a-In–Ga–Zn–O with cation ratio In:Ga:Zn = 2:1:3, O atom (bonded to 2 In, 1 Ga and 1 Zn at 1.87 to 2.43 Å), undefected host, quenched structure no. 6 by r2SCAN with semicore states (remark: such values missed their lab check; a learned potential made the glass) -> NQCC C_Q for ¹⁷O -3.27 MHz
InGaZnO<sub>4</sub> (space group R3m) doped with 1.4×10²¹ cm⁻³ As on 11.1% of the Zn sites, crystal with Ga layers and Zn layers kept apart, neutral dopants (q = 0) in a periodic array, cell vectors fixed at the undoped r2SCAN lattice, site symmetry 1, no spin-orbit interaction by HSE06 on r2SCAN geometries (remark: not checked against measurements; another form is close in energy, and other methods may prefer it; one dopant per cell can't show mixed charge states) -> free-electron density normalized to the dopant density (n/N<sub>dop</sub>) 1
the gas-phase ligand exchange SiCl(CH2CH3)(CH3)2 + Zn(C2H5)2 → SiCl(CH2CH3)2(CH3) + Zn(C2H5)(CH3) by ωB97X-D3(BJ) -> change in entropy from reactants to products at 298 K and 1 bar -0.2 J/(mol K), zero-point vibrational energy contribution to the heat of reaction -0.4 kJ/mol
the reaction MoOCl4* + SiCl3* → MoOCl3* + SiCl4* on Si-terminated Mo5Si3(110) by harmonic transition-state theory on RPBE//rev-vdW-DF2 (remark: a bond is so stretched that an adsorbate may be little more than its pieces; the barrier may be too low, as DFT didn't follow the whole path; a much lower path may exist) -> log10 of the reverse reaction rate per site in s⁻¹ at unit coverages and 300 °C -5.9
(La, Al) co-substituted perovskite BaTiO<sub>3</sub> (1 La on Ba sites and 1 Al on Ti sites per 8 formula units), disorder modeled by one quasirandom supercell at zero stress by HSE06 on r2SCAN+rVV10 geometries (remark: not checked against measurements) -> ΔE vs. 0.875 BaTiO<sub>3</sub> (perovskite) + 0.125 LaAlO<sub>3</sub> (perovskite) 92.5 meV per formula unit
F-Si(100) surface (2×1, 1 F on each dimer atom), etch step (*Si)2CF2 + HF(g) → (*Si)CHF2 + *SiF (HF breaking the C-Si back bond; once the site has reacted with 1 F2; C in place of the reacting Si atom), supercell cross-section 1.18 nm² by r2SCAN+rVV10 (remark: not checked against measurements) -> reaction energy from separated reactants to product at the most favorable site found -1.36 eV
fluorinated beta-phase Ga<sub>2</sub>O<sub>3</sub>(010) carrying 2.9 on-top F and 8.7 bridging F per nm², etch step HCl(g) → Cl (on 1 Ga) + H (on 1 O) (HCl splitting its H-Cl bond, starting over Ga and O), supercell cross-section 1.37 nm² by rev-vdW-DF2//r2SCAN+rVV10 (remark: not checked against measurements; the surface is metastable, as it has a lower form) -> activation energy from the adsorbed state 0.47 eV, transition-state energy relative to the separated reactants -0.14 eV, E<sub>a</sub> (reverse) 0.41 eV
a-SiO<sub>2</sub> with 4.1 surface OH sites per nm², band of the antisymmetric Si-O stretch of O bonded to C and Si (mixed with the O-C stretch of CH3 bonded to O; one mode per cell) at the reacting site after the step O-H* + SiPh(OMe)3 → O-SiPh(OMe)2* + MeOH, supercell cross-section 1.5 nm² by rev-vdW-DF2 (remark: not checked against measurements; one small patch, and a learned potential made the glass; the product may have lower forms) -> surface-normal component of the infrared intensity per cell 28 km/mol
gas-phase dissociative ionization e⁻ + Si(OH)2(OEt)2 → Si(OH)2(OEt)⁺ + OEt + 2 e⁻ by CCSD(T)//ωB97X-D3(BJ) (remark: not checked against measurements; a structure keeps a stray imaginary mode) -> 0 K thermochemical threshold energy 11.75 eV
SiC in F-43m, #216, Be on Si's site at the C core of the Lomer edge dislocation, Burgers vector 1/2⟨110⟩, line along ⟨110⟩, glide plane (001), core structure: 5/7 ring, one defect per 12.3 Å of line by r²SCAN (remark: this method missed its lab check in Si; the crystal between the cell's cores is strongly sheared) -> defect–dislocation binding energy at E<sub>F</sub> = E<sub>V</sub> + 0.34 eV, positive for attraction 1.58 eV, defect–dislocation binding energy at E<sub>F</sub> = E<sub>V</sub> + 1.66 eV, positive for attraction 0.96 eV
Os2Al3 in I4/mmm, free-standing 1.42 nm thick (001) film, 10 atomic layers, both faces Al-terminated and cut 1.26 Å above the next Os layer, 300 K, current along [010] by r²SCAN (remark: not checked against measurements) -> Sharvin conductance per unit width 9.37 G₀/nm, ballistic conductance normalised to cross-sectional area 0.513 ×10¹⁵ S/m², ratio of ballistic conductance per cross-sectional area to that of the bulk 0.960, bulk-normalized conductivity (CRTA, same τ as bulk) 1.08
amorphous In-Ga-Zn oxide (In:Ga:Zn = 5:1:6), O atom (neighbours In at 2.11 Å (which has 5 O), In at 2.17 Å (5 O), In at 2.20 Å (5 O)), defect-free, quenched sample 6, 1 eV broadening, energy scale calibrated to ZnO's measured peak by r2SCAN with a full core hole (remark: not checked against measurements; a learned potential made the glass) -> σ<sub>peak</sub> (O K-edge absorption, 1st of 3 peaks) 1.04 Mb, σ<sub>abs</sub> at O K-edge peak 2 of 3 0.78 Mb, O K-edge XANES peak cross-section (peak 3 of 3) 0.44 Mb
F-for-O substitution in amorphous In-Ga oxide with 1 In to every 5 Ga by r²SCAN (remark: a learned potential made the glass; not checked against measurements) -> width (standard deviation) of the distribution over sites of V_O filling energies (from half a molecule of F<sub>2</sub>, charge going from +2 to +1, E<sub>F</sub> = E<sub>CBM</sub>) 0.74 eV
a-In–Ga–Zn–O with cation ratio In:Ga:Zn = 1:3:6, O atom (bonded to 1 In and 3 Zn; 3.12 Å from the defect) at an O vacancy with one H 4.2 Å away (charge -1; as H on metal; the missing O was bonded to 1 Ga and 3 Zn; the metals nearest to the vacant site are Zn at 1.4 Å, Zn at 1.4 Å, Zn at 1.6 Å, Zn at 3.4 Å and Zn at 3.4 Å) by HSE06 on r2SCAN geometries (remark: such values missed their lab check; a learned potential made the glass; metals trap two of the electrons, and in HSE06 such forms are almost never as stable as charge +1) -> NQCC C_Q for ¹⁷O 2.37 MHz
a parallel bilayer of CdI2-type PbCl2 in AbC BcA stacking, sites lettered from the bottom, anions in capitals by LDA (remark: not checked against measurements) -> computed energy gap 2.78 eV
WN in Pm-3m, #221, interstitial argon diffusion, resting state: Ar_N + kicked-out N, values at the highest TS for 3D diffusion, Ar coordination: 6 N + 5 W, off-lattice host N by r²SCAN -> QTAIM atomic charge q(Ar) -0.14 e, Bader atomic volume of argon 11.9 Å³
clean (-111) face of HfO<sub>2</sub> in the monoclinic phase, surface Hf atom (bonded to 6 O, and to N of the adsorbate; 1.1 Å below the adsorbate-free surface's top heavy atom) beside intact adsorbed NF3, adsorbed at an areal density of 0.76/nm² by r2SCAN+rVV10 (remark: at best metastable, as a reacted form is lower) -> length of the shortest hafnium–oxygen bond 2.02 Å, distance from Hf to its farthest bonded O neighbor 2.24 Å, Hf–N(ads) bond length 2.59 Å
short-circuited W(110)/Pca2_1-Hf<sub>0.5</sub>Zr<sub>0.5</sub>O<sub>2</sub>(001)/W(110) heterostructure, 8 cation planes thick, ordered alloy, bcc W strained to fit the film, abrupt single-domain model, polarization counted from cubic fluorite, with Mo in place of all the outermost cations and 1 O added for each outermost cation at its top interface, polarized toward the top interface by spin-polarized r2SCAN+rVV10 on geometries relaxed without spin (remark: the same calculation in HSE06 missed its lab check) -> electron Schottky barrier height with polarization pointing away from the interface 1.57 eV, conduction-band offset from the electrode Fermi level (P toward the interface) 2.23 eV, hole injection barrier at the electrode from which the polarization points away 3.05 eV, Schottky barrier for holes Φ<sub>Bp</sub> (P toward the contact) 2.40 eV
a-InZnO (In:Zn = 1:2), O atom (bonded to 4 In; 3.01 Å from the defect) at an O vacancy holding two H (charge 0; as two H on metals; the missing O was bonded to 2 In and 2 Zn; nearest metals Zn at 1.9 Å, In at 2.4 Å, Zn at 2.6 Å, In at 2.8 Å and Zn at 3.0 Å) by r²SCAN (remark: such values missed their lab check; a learned potential made the glass; the sign means little, as η is near 1) -> NQCC C_Q for ¹⁷O 2.06 MHz, quadrupole asymmetry parameter η 0.98
Ni<sub>2</sub>Si in Pnma, #62, Co<sub>2</sub>Si-type, b < a < c, (101)[010] shear, all other stress components relaxed by r²SCAN -> interatomic distance of the most elongated Ni-Si neighbor pair at 0% applied shear strain 2.548 Å, interatomic distance of the most elongated Ni-Si neighbor pair at 1.4% applied shear strain 2.577 Å, interatomic distance of the most elongated Ni-Si neighbor pair at 3.5% applied shear strain 2.624 Å, interatomic distance of the most elongated Ni-Si neighbor pair at 7% applied shear strain 2.712 Å, interatomic distance of the most elongated Ni-Si neighbor pair at 10.5% applied shear strain 2.816 Å, interatomic distance of the most elongated Ni-Si neighbor pair at 14% applied shear strain 2.929 Å
amorphous In-Ga-Zn oxide (In:Ga:Zn = 1:1:2), O atom (bonded to 1 In, 1 Ga and 1 Zn; 2.72 Å from the defect) at an O vacancy holding one H (charge -1; as H on metal; the missing O was bonded to 1 Ga and 2 Zn; nearest metals Zn at 1.6 Å, Ga at 1.7 Å, Zn at 2.1 Å, Zn at 3.2 Å and Ga at 3.3 Å) by LAK on r2SCAN geometries (remark: such values missed their lab check; a learned potential made the glass; it may ionize in a larger cell; metals trap two of the electrons, and in HSE06 such forms are almost never as stable as charge +1) -> NQCC C_Q for ¹⁷O 5.50 MHz
the reaction Si3H8* → SiH3SiH2* + SiH3* on Ru/Si-terminated CsCl-type RuSi(110) precovered with 7.2 Cl per nm², 0.97 nm² cell by rev-vdW-DF2 (remark: this method missed its lab check on clean surfaces' barriers; the surface itself rearranges; the layer rearranges into a higher form than its reference, and a lower one may exist; any barrier to entering the layer is left out; only an estimate, as no saddle converged) -> transition-state energy relative to the gas-phase reactant -1.50 eV
polar orthorhombic (Pca21) ZrO2 with Ca on 6.25% of the cation sites and Mo on 6.25% of the cation sites, stress-free, one quasi-random Zr28Ca2Mo2O64 cell, uniform polarization reversal through the tetragonal structure by r2SCAN+rVV10 (remark: not checked against measurements; probably an upper bound) -> transition-state energy for polarization switching, relative to the initial polar state 18.0 meV per formula unit
N diffusion along the Σ17 (410)[001] symmetric tilt grain boundary in fcc Cu by r²SCAN (remark: this method missed its lab check) -> segregation energy relative to the most stable site in bulk Cu (negative = favourable) -1.07 eV
H<sub>3</sub>O⁺-assisted cleavage of the Ge–Si bond by HF in water for the GeH(SiH<sub>3</sub>)<sub>2</sub>-SiH<sub>3</sub> cluster model of SiGe, 3 explicit H2O added, c(etchant) = 1 mol/L, etchant parts already associated, dissociative by LC-ωPBE-D3(BJ)/SMD//B3LYP-D4 (remark: this method missed its lab check; the change with temperature is unreliable; ωB97M-V's barriers for Ge and SiGe are far above those from measured etch rates) -> common logarithm of the transition-state theory (TST) rate per bond per second with 1 molar pre-associated etchant at 80 °C -16.9
Si vacancy near the SiO<sub>2</sub>/4H-SiC(1-100) interface, site coordinated to 4 C in the 4H-SiC layer, at a distance of 5.6 Å from interface 2 by HSE (remark: one site in one model; the defect moves or rebonds away from this site) -> total spin magnetic moment (q = 0) 2 μB, shortest C···C separation across the vacancy, charge state 0 1.56 Å, largest local magnetic moment by Hirshfeld analysis, on C, charge state 0 0.48 μB
hexagonal La<sub>2</sub>O<sub>3</sub>, substitutional manganese on the lanthanum site, charge +1, spin 3/2, about Cs symmetry, nucleus: La with 7 O at 2.32 to 2.71 Å, 3.36 Å from the atom with the most spin, mean of 3 alike by PBEsol on HSE06 geometries (remark: hardly checked against measurements for such a metal; this charge is never the stable one; the isotropic part lacks core polarization) -> ¹³⁹La isotropic hyperfine coupling constant 18.4 MHz, anisotropic HF constant b of ¹³⁹La (defined by A∥ = a + 2b) 1.86 MHz
SiH<sub>3</sub>N(CH<sub>3</sub>)<sub>2</sub> on the Si-terminated CoSi<sub>2</sub>(111) surface with a precoverage of 4.0 Cp per nm², cell cross-section 1.49 nm^2 by RPBE//rev-vdW-DF2 (remark: the layer has a lower arrangement that the search missed; a rough estimate, and no saddle) -> E<sub>barrier</sub> for adlayer penetration, from the gas phase 2.03 eV
Ba- and Ta-codoped o-Hf<sub>0.5</sub>Zr<sub>0.5</sub>O<sub>2</sub> (Pca2₁), Ba at 3.12% and Ta at 6.25% of the cation sublattice, 0 GPa, one Zr<sub>15</sub>Hf<sub>14</sub>Ta<sub>2</sub>BaO<sub>64</sub> quasirandom supercell, spatially uniform +P to −P switching, tetragonal pathway by LDA (remark: the same calculation in r2SCAN+rVV10 missed its lab check; real films switch at far lower fields) -> forward intrinsic coercive field (maximum-slope estimate from the switching path) 12.7 MV/cm, backward intrinsic coercive field (maximum-slope estimate from the switching path) 13.1 MV/cm
a-In–Ga–Zn–O with cation ratio In:Ga:Zn = 2:1:2, O atom (bonded to 2 In and 1 Ga; to 1 In, 1 Ga and 1 Zn without the defect; 2.58 Å from the defect) at an O vacancy with one H 2.2 Å away (charge -1; as H on metal; the missing O was bonded to 2 In and 1 Zn; the metals nearest to the vacant site are Zn at 1.7 Å, In at 2.0 Å, In at 2.4 Å, Zn at 2.9 Å and Ga at 3.5 Å) by r²SCAN (remark: such values missed their lab check; a learned potential made the glass; metals trap two of the electrons, and in HSE06 such forms are almost never as stable as charge +1) -> NQCC C_Q for ¹⁷O 5.12 MHz, quadrupole asymmetry parameter η 0.21
WC in P-6m2, WC-type structure, under a constant hydrostatic pressure of 4 GPa by GGA-PBEsol -> unit-cell edge length a 2.889 Å, cell length c 2.820 Å; vs lab value: WC (P-6m2) at ambient pressure: a = 2.906, c = 2.837 Å (diffraction)
a-In–Ga–Zn–O with cation ratio In:Ga:Zn = 1:2:1, Ga atom (bonded to 4 O at 1.82 to 1.90 Å) (the lower in coupling of 2 such), undefected host, quenched structure no. 6 by LAK on r2SCAN geometries (remark: such values missed their lab check; a learned potential made the glass) -> ⁷¹Ga quadrupolar coupling constant C_Q 13.7 MHz